When Rb4MgP2 (R-3m, no. 166) is calculated with SevenNet-0 (machine-learned potential), the G_VRH is 5.17 GPa, the VRH Young's modulus is 13.71 GPa, the stiffness matrix element C11 is 20.79 GPa, the stiffness matrix element C12 is 9.01 GPa, the stiffness matrix element C13 is 8.10 GPa and the stiffness matrix element C33 is 25.84 GPa.

When TiVGe (P-62m, no. 189) is calculated with SevenNet-0 (machine-learned potential) (remark: without LO-TO splitting), the maximum zone-center phonon frequency (no LO-TO splitting) is 289 cm^-1.

We ran rVV10 on ZrS3 (P2_1/m, no. 11) (+2% uniaxial strain along [100], other dimensions held) (remark: without LO-TO splitting) and found that its maximum zone-center phonon frequency (no LO-TO splitting) is 498 cm^-1. In experiments on unstrained ZrS3 (P21/m), the highest zone-centre phonon is 527 cm⁻¹ (298 K, Ag mode, Raman).

We ran GGA-PBEsol on MgFeF6 (R-3, no. 148) and found that its lowest zone-center optical phonon frequency (negative if imaginary) is -172.4 cm^-1.

When Sc2GeC (P63/mmc) is calculated with MACE-MPA-0 (machine-learned potential) (remark: without LO-TO splitting), the maximum zone-center phonon frequency (no LO-TO splitting) is 473 cm^-1.

We ran r²SCAN on BaAuZnGe2 (I4mm, no. 107) and found that its formation enthalpy is -0.44 eV/atom.

When ordered BaS0.2Se0.8 (Immm, no. 71) is calculated with LDA, the hole effective mass (harmonic mean over directions) is 0.436 m0.

We ran WC on KLiS (P6_3/mmc, no. 194) and found that its volume per atom is 22.4 Å3/atom.

When ordered BeSe0.25Te0.75 (P-4m2, no. 115) (at 4 GPa) is calculated with mBEEF, the calculated VBM–CBM gap is 2.36 eV.

When chalcopyrite AgAlSe2 (at 0.5 GPa) is calculated with r²SCAN, the a-axis length is 5.989 Å, the unit cell dimension c is 10.89 Å, the mass per unit volume is 4.979 g cm⁻³, the average distance from each atom to its closest neighbor is 2.458 Å, the minimum distance from Se to its nearest neighbors is 2.392 Å and the largest Se–ligand distance in the first coordination shell is 2.655 Å. Measurements on AgAlSe2 (I-42d) at ambient pressure find a = 5.968 Å. Measurements on AgAlSe2 (chalcopyrite, I-42d) at ambient pressure find a density of 5.07 g/cm³ (X-ray).

We ran HSE on NbAgCu4 (F-43m, no. 216) and found that its ν_VRH is 0.301, its polycrystalline longitudinal sound velocity is 5.093 km s⁻¹, its transverse acoustic velocity vT in polycrystalline form is 2.718 km s⁻¹ and its ΘD (elastic) is 379.1 K.

When Ga3AlN3P (P3m1) is calculated with PET-OMat-S (machine-learned potential), the stiffness matrix element C44 is 64.89 GPa, the ν_VRH is 0.260, the theoretical Vickers hardness (Hv, empirical model) is 11.01 GPa, the polycrystalline longitudinal sound velocity is 6.899 km s⁻¹, the transverse acoustic velocity vT in polycrystalline form is 3.929 km s⁻¹ and the ΘD (elastic) is 544.8 K.

When YPd2ZnGa2 (P-3m1, no. 164) is calculated with r2SCAN-L, the DOS near EF (about ±0.2 eV) is 0.424 states/eV per atom.

When wurtzite ZnS (P6_3mc, no. 186) (+6.75% shear strain between [1-100] and [0001]) is calculated with HISS (remark: without LO-TO splitting), the maximum zone-center phonon frequency (no LO-TO splitting) is 347 cm^-1. Experiment gives unstrained ZnS (F-43m) a highest zone-centre phonon of 277 cm⁻¹ (Raman scattering at room temperature).

When ZrSiC2 (P6_3mc, no. 186) is calculated with GGA-PBEsol, the effective mass of electrons is 0.45 m0.

We ran DD-RSH-CAM on Sc2S3 (R-3, no. 148) (at 0.5 GPa) and found that its calculated VBM–CBM gap is 2.82 eV. As measured, Sc2S3 (Fddd) at ambient pressure has a band gap of 2.78 eV.

When ordered AgBiSe0.5Te1.5 (C2/m, no. 12) is calculated with HSE, the calculated VBM–CBM gap is 0.46 eV.

We ran GGA-PBEsol on NaAcPb2Se2S2 (Imm2, no. 44) and found that its hole effective mass (harmonic mean over directions) is 0.133 m0, its highest Γ-point phonon frequency of the simulation cell is 219.6 cm^-1 and its mixing energy relative to NaAcPb2S4 and NaAcPb2Se4 in the I4/mmm structure is 7.219 meV/atom.

We ran GGA-PBEsol on ordered Sr0.5Ca0.5S (R-3m, no. 166) and found that its ΘD (elastic) is 386.1 K.

When LiAcPb2Se4 (I4/mmm) is calculated with GGA-PBEsol, the stiffness matrix element C13 is 14.57 GPa, the stiffness matrix element C33 is 96.81 GPa, the stiffness matrix element C44 is 12.97 GPa, the ν_VRH is 0.285, the polycrystalline longitudinal sound velocity is 3.376 km s⁻¹ and the transverse acoustic velocity vT in polycrystalline form is 1.851 km s⁻¹.

When InB4P3As2 (R3m) (at 6 GPa) is calculated with MACE-MPA-0 (machine-learned potential), the volume per atom is 14.1 Å3/atom.

We ran HSE on LiAgIn2 (Fm-3m, no. 225) and found that its lowest zone-center optical phonon frequency (negative if imaginary) is 94.48 cm^-1.

We ran r²SCAN on TiPdNiAu (I-4m2, no. 119) and found that its volume per atom is 14.4 Å3/atom.

When ScAl5N6 (P31m, no. 157) is calculated with GGA-PBEsol, the effective mass of electrons is 0.98 m0.